Computed values

DFT (PBEsol) predicts that In3GaPSb2As in Pmm2 (-1% uniaxial strain along [001]) has a volume of 29 Å³/atom.

PBE+D3(BJ) gives ordered Sn₀.₇₅Si₀.₂₅O₂ in Cmmm, No. 65 ((100) plane strained biaxially by +3%) a volume of 12 Å³/atom.

EAM (force field) gives Mg₂Pb in Fm3̄m, No. 225 ((001) plane strained biaxially by +0.75%) a volume of 31 Å³/atom. As measured, unstrained Mg2Pb (Fm-3m) has a volume of 26.38 Å³/atom (293 K, diffraction).

DFT (PBEsol) predicts that ordered InP₀.₄Sb₀.₆ in R3m, No. 160 ((112̄0) plane strained biaxially by -2.25%) has a volume of 30 Å³/atom.

DFT (PBEsol) gives Pt₂Ge₃ in Pnma, No. 62 a volume of 17 Å³/atom.

DFT (PBEsol) predicts that TaSi in Cmmm, No. 65 has a volume of 15 Å³/atom.

DFT-LDA predicts that paraelectric LiNbO₃ ((0001) plane strained biaxially by -1.5%) has a volume of 10 Å³/atom. Experimentally, unstrained LiNbO3 (R-3c) has a volume of 10.29 Å³/atom (diffraction).

PET-OMAD-S (machine-learned potential) gives Ti₃Ta₂Al₁₁ in P4mm, No. 99 ([100] axis strained uniaxially by +3.6%) a volume of 16 Å³/atom.

DFT (PBE) gives CaIrO₃ in Cmcm, No. 63 (under an applied pressure of 16 GPa) a volume of 11 Å³/atom. Experimentally, CaIrO3 (Cmcm) at ambient pressure has a volume of 11.34 Å³/atom (298 K, diffraction).

PET-OMat-S (machine-learned potential) gives CoNi3B2 in Fmm2 (-1% uniaxial strain along [001]) a volume of 9 Å³/atom.

DFT (PBE) predicts that Cs2LiInI6 in P4/mmm (at 2 GPa) has a volume of 39 Å³/atom.

AM05 gives rock-salt TlBr in Fm-3m a volume of 37 Å³/atom. Measurements on TlBr (Pm-3m) find a volume of 31.52 Å³/atom (diffraction).